Computed values

Measurements on BaO (rocksalt, Fm-3m) find a band gap of 4.0 eV. We ran r2SCAN+D4 on NiAs-type BaO (P63/mmc) and found that its calculated energy gap is 2.9 eV.
In the lab, Mg0.25Zn0.75O (alloy, wurtzite, P63mc) shows a band gap of 3.8 eV (film, 300 K, optical absorption). We ran GW (G₀W₀@PBE) on MgZn$_3$O$_4$ (Cm) and found that its calculated energy gap is 2.7 eV.
We ran optB86b-vdW+SOC on Fe2WCSn (P4/mmm) (+2% biaxial strain in the (001) plane) and found that its calculated energy gap is 0.0 eV.
We ran HSE06 on Na$_2$HCl (P4/mmm) and found that its calculated energy gap is 4.4 eV.
We ran vdW-DF2 on SnZnBeGeP4 (Aem2, #39) and found that its calculated energy gap is 0.6 eV.
We ran GW (G₀W₀@HSE06) on Al8N2AsP3Sb2 (C2) and found that its calculated energy gap is 1.7 eV.
When SiSe (F$\bar{4}$3m) is calculated with HSE06, the calculated energy gap is 0.0 eV.
When Pt$_2$AgAuGa$_4$ (Pm) is calculated with HISS+SOC, the calculated energy gap is 0.0 eV.
When Ge$_5$S$_4$Se$_6$ (P3m1) is calculated with HSE06+D3(BJ), the calculated energy gap is 0.2 eV.
We ran HSE06 on Na$_2$ScBiSe$_2$S$_2$ (P2/m) (+0.5% biaxial strain in the (001) plane) and found that its calculated energy gap is 2.4 eV.
In experiments on AgInSe2 (I-42d), the band gap is 1.24 eV (chalcopyrite, 300 K). We ran GW (G₀W₀@HSE06) on tetragonal AgInSe$_2$ and found that its calculated energy gap is 1.0 eV.
When a freestanding sheet of Sn$_2$SeTe (+2.4% biaxial strain in its plane) is calculated with HSE12, the calculated energy gap is 1.2 eV.
We ran PBEsol on BaHfAs$_2$O$_8$ (P$\bar{3}$m1) and found that its calculated energy gap is 3.7 eV.
We ran r²SCAN on Cs$_2$CaMn$_2$Te$_4$ (C2/m) (+1.6% biaxial strain in the (010) plane) and found that its calculated energy gap is 1.9 eV.
When Zr$_4$S$_2$Se$_5$Te (P3m1) (+1.5% biaxial strain in the (0001) plane) is calculated with sX-LDA, the calculated energy gap is 0.0 eV.
When Ti$_3$Fe$_4$Ga (P4/mmm) is calculated with HSE06, the calculated energy gap is 0.0 eV.
When MgLaPt (C2/m) (at 2 GPa) is calculated with HSE06, the calculated energy gap is 0.0 eV.
As measured, SbSBr (Pnma) has a band gap of 2.22 eV. We ran PBEsol+D3 on SbSBr (P3m1) and found that its calculated energy gap is 1.3 eV.
We ran r²SCAN on HfTiS3Se (Pm) (+1% biaxial strain in the (100) plane) and found that its calculated energy gap is 0.4 eV.
We ran TPSS on VSn$_3$S$_4$Te$_4$ (P3m1) and found that its calculated energy gap is 0.0 eV.
We ran HSE06 on TiSiO$_4$ (Cmmm) and found that its calculated energy gap is 2.8 eV.
When Sc8ZrN6 (R-3) (at 4.5 GPa) is calculated with r²SCAN, the calculated energy gap is 0.0 eV.
We ran LDA on IrRh$_6$In (P4/mmm) and found that its calculated energy gap is 0.0 eV.
When Li2ThBi2 (P-3m1) is calculated with PBEsol, the calculated energy gap is 0.5 eV.
When Pb$_2$Pt$_2$SSe$_3$ (P4mm) is calculated with HSE06, the calculated energy gap is 0.0 eV.
Experimentally, MoTe2 (P63/mmc) has a band gap of 1.04 eV (unstrained, layered flake in photodetector). We ran HSE06 on 2H-MoTe$_2$ (P6$_3$/mmc) (+3% shear strain between [11-20] and [0001]) and found that its calculated energy gap is 1.2 eV.
When Al$_2$BAs$_3$ (Imm2) (+1.5% shear strain between [001] and [100]) is calculated with TASK, the calculated energy gap is 1.4 eV.
When dimorphite (As$_4$S$_3$) (Pnma) is calculated with r2SCAN+D4, the calculated energy gap is 2.4 eV.
We ran r²SCAN on HfNb2Pd15Si3 (Cmmm) (+0.8% uniaxial strain along [010]) and found that its calculated energy gap is 0.0 eV.
When In2Ga3P4Sb (Cm) is calculated with r2SCAN0, the calculated energy gap is 2.3 eV.
When Fe$_3$Co$_4$Sn$_2$ (P$\bar{3}$m1) (on the lattice of Fe3Co4Ge2) is calculated with HSE06, the calculated energy gap is 0.0 eV.
We ran PBEsol on ZnSn$_2$Se$_3$ (Immm) and found that its calculated energy gap is 0.0 eV.